At the PBE0+D3(BJ)-ATM level, tetragonal Mg3O4Zn (space group P4/mmm) (under 10 GPa pressure) shows a computed energy gap of 5.61 eV.
According to PBE0, GaAlPSb (space group Pmm2) (+2% biaxial strain in the (010) plane) (remark: doubtful: the step to a band edge, which was taken from another method's bands, may not hold here) has a computed energy gap of 1.35 eV.
According to SCAN, an ultrathin sheet of gallium monoselenide (GaSe) (+2.25% in-plane biaxial strain) has a computed energy gap of 1.84 eV.
According to HSE06@PBE, monoclinic antimony sulphoiodide (SbSI) (space group P2_1/m) (-1.5% strain along the [100] axis, no transverse cell relaxation) has a computed energy gap of 1.97 eV. Measurements on unstrained SbSI (phase not stated) find a band gap of 1.8 eV (indirect, microrods).
At the PBE level, hexagonal Ba6MgSc (space group P-6m2) shows a computed energy gap of 0.00 eV.
At the PBEsol level, hexagonal yttrium monotelluride (YTe) (space group P-6m2) (using the ZrTe cell parameters) shows a computed energy gap of 0.00 eV. Experiment gives unstrained YTe (Fm-3m) a band gap of 0 eV (a metal, no gap).
At the HSE06@PBE level, monoclinic silicon(IV) selenide (SiSe2) (space group C2) (biaxially strained by +2% in the (001) plane, cell otherwise fixed) shows a computed energy gap of 2.22 eV. In the lab, unstrained SiSe2 (phase not stated) shows a band gap of 2.4 eV.
According to PBEsol, monoclinic Cs2HfS3 (space group P2_1/m) (-1.5% axial strain in the [001] direction) has a computed energy gap of 1.46 eV.
According to PBE0@PBE, β-quartz silicon(IV) oxide (+2.4% (0001) biaxial strain) has a computed energy gap of 8.04 eV. When unstrained SiO2 (amorphous, fused silica) is measured, the band gap is 9.0 eV (298 K).
According to PBE+D3(BJ), monoclinic silver tetrachlorogallate (AgGaCl4) (space group C2/m) has a computed energy gap of 1.92 eV.
According to HSE06, cubic indium mononitride (InN) (space group F-43m) has a computed energy gap of 0.37 eV. As measured, it has a band gap of 0.61 eV (zincblende, direct).
At the r²SCAN+rVV10 level, rhombohedral SSeTi (space group R3m) (using the MoSSe cell parameters) (remark: doubtful: the gap is so narrow that the bands may be crossed or inverted) shows a computed energy gap of 0.14 eV.
At the PBE level, LiMg2Sn (space group Cm) (+3% shear strain between [100] and [010]) shows a computed energy gap of 0.00 eV.
According to HSE06, BiVO4 (space group Pbcn) has a computed energy gap of 3.80 eV.
At the PBEsol level, GaAl5P3As3 (space group P3m1) (at 1 GPa) shows a computed energy gap of 1.18 eV.
At the r2SCAN level, trigonal Hf2Se4Te2Zr (space group P3m1) (+2% (0001) biaxial strain) shows a computed energy gap of 0.00 eV.
At the HSE06 level, vacancy-ordered double perovskite cesium hexachlorotellurate(IV) (space group Fm-3m) (-1.6% axial strain in the [110] direction) shows a computed energy gap of 3.56 eV. Experimentally, unstrained Cs2TeCl6 (Fm-3m) has an optical gap of 3.15 eV (powder, 300 K, UV-vis absorption).
According to HSEsol, marcasite-type osmium diantimonide has a computed energy gap of 0.93 eV. In the lab, OsSb2 (Pnnm) shows a band gap of 0.2 eV.
According to r2SCAN, trigonal CaCd2Sb2 (space group P-3m1) has a computed energy gap of 0.46 eV.
According to HSE06, hexagonal SnTi6Zn (space group P-6m2) (+0.5% (11-20) biaxial strain) has a computed energy gap of 0.00 eV.
At the PBE level, tetragonal H8InN4Rb (space group P4/n) (+0.75% (001) biaxial strain) shows a computed energy gap of 2.56 eV.
At the HSE06 level, rhombohedral GeS4Sb2 (space group R3m) (+4.5% axial strain in the [11-20] direction) (remark: doubtful: the gap is so narrow that the bands may be crossed or inverted) shows a computed energy gap of 0.11 eV.
According to GW (G0W0 from PBE), cubic strontium titanium trioxide (-0.8% axial strain in the [110] direction) has a computed energy gap of 3.30 eV. Measurements on unstrained SrTiO3 (cubic perovskite, Pm-3m) find a band gap of 3.25 eV.
At the PBE level, Fe2Pt2Cu3 (space group I4/mmm) (on the lattice of Fe2Pt2Ni3) shows a computed energy gap of 0.00 eV.
At the HSE06@PBE level, hexagonal LiZnSb (space group P63mc) (at 6 GPa) shows a computed energy gap of 0.90 eV.
At the PBE level, rhombohedral Nb3Sn2V3 (space group R32) (biaxially strained by +1.6% in the (0001) plane, cell otherwise fixed) shows a computed energy gap of 0.00 eV.
At the HSE06@PBE level, CdZnS2 (space group P3m1) shows a computed energy gap of 2.44 eV.
According to LDA, monoclinic Al3AsBi3In (space group Cm) (-2.4% (001) biaxial strain) has a computed energy gap of 0.00 eV.
According to r2SCAN, tetragonal LuS2 (space group P4/nmm) has a computed energy gap of 0.00 eV.
At the mBJ level, orthorhombic O5Y2Zr (space group Cmcm) shows a computed energy gap of 5.59 eV.
According to PBE+D3(BJ), L12 NbRu3 (biaxially strained by -2.4% in the (001) plane, cell otherwise fixed) has a computed energy gap of 0.00 eV. In the lab, unstrained NbRu3 (phase not stated) shows a band gap of 0 eV (a metal, no gap).
At the PBEsol level, monoclinic HfSi6TiW (space group P2) shows a computed energy gap of 0.00 eV.